Computed values

Formula, Symmetry, Functional, Remark, Result, lab value
Co6SiGe2, P-62m, HSE12, -, calculated energy gap 0.00 eV, -
Sr2ScBiO6, R-3, HSE06 hybrid DFT, -, V/N 13.7 Å3/atom, -
PbHg2ZnTe4, P-4m2, r2SCAN meta-GGA, -, V/N 36.3 Å3/atom, -
BaPbF6, R-3m, WC, -, calculated smallest direct gap 2.445 eV, -
TaPtGa, F-43m, GGA-PBEsol, doubtful, "mean clamped-ion dielectric constant 20.64; Tr(κ_L)/3 at 300 K 29.04 W m-1 K-1; κ_l,avg (300 K, no isotope scattering) 29.50 W m-1 K-1; n_∞ (orientational average) 4.544", -
half-Heusler MgCuSb, F-43m, GGA-PBEsol, -, V/N 19.5 Å3/atom, volume = 19.55 Å³/atom (diffraction)
RbMgH3, R-3m, r2SCAN meta-GGA, -, highest phonon frequency at q = 0 for the cell used in the calculation 1351 cm-1, -
BeHg4STe4, Imm2, HSE06 hybrid DFT, -, calculated smallest direct gap 0.235 eV, -